Calculations on an atomically thin sheet of ordered W₀.₅Mo₀.₅Se₂ (Pmma) (1 layer) with HSE06@PBE yield an IP of 5.3 eV.

With HSEsol, we obtain for an atomically thin sheet of GeBi₂Te₄ (R3̄m) (2 layers) an IP of 5.3 eV.

With PBE, we obtain for the (100) surface of matlockite-type BaFCl (P4/nmm) (6.5 Å film) an IP of 5.7 eV.

With vdW-DF-cx, we obtain for the (100) surface of HfO2 (P42/nmc) (3.6 Å film) an IP of 6.0 eV.

Calculations on the (112̄0) surface of ordered AlAs₀.₅P₀.₅ (P3m1) (5.9 Å film) with LDA yield an IP of 5.7 eV.

With SCAN, we obtain for the (112̄0) surface of AlGa₂AsSb₂ (P3m1) (4.2 Å film) an IP of 5.2 eV.

Calculations on the (010) surface of MgCd3O4 (Cm) (7.1 Å film) with PBE yield an IP of 5.8 eV.

With PBE, we obtain for the (010) surface of HfSiO₄ (Cmmm) (6.5 Å film) an IP of 7.4 eV.

Measurements on WS2 (R3m) find an ionisation energy of 5.74 eV (film, 1 layer). With HSE06@PBE, we obtain for an atomically thin sheet of tungstenite (WS₂) (P6₃/mmc) (4 layers) an IP of 5.4 eV.

In experiments on ZnTe (cubic), the ionisation energy is 5.76 eV (298 K, photoelectric threshold). Calculations on the (101̄0) surface of wurtzite ZnTe (14.8 Å film) with rev-vdW-DF2 yield an IP of 5.3 eV.

Calculations on the (112̄0) surface of norsethite MgBaC₂O₆ (R3̄m) (10.1 Å film) with LDA yield an IP of 6.8 eV.

Calculations on a sheet of In5GaSe4S2 (Cm) (2 layers) with r²SCAN+D3(BJ) yield an IP of 6.0 eV.

With PBEsol, we obtain for the (100) surface of GeZrO4 (Cmmm) (13.2 Å film) an IP of 7.7 eV.

Calculations on a sheet of SiS2 (P21/c) (2 layers) with PBE+D3(BJ) yield an IP of 6.4 eV.

With PBE+D3, we obtain for the (101̄0) surface of BiGaInI (P6₃mc) (13.2 Å film) an IP of 4.8 eV.

With PBE+D3(BJ), we obtain for an atomically thin sheet of 1T-SnSe₂ (2 layers) an IP of 5.9 eV.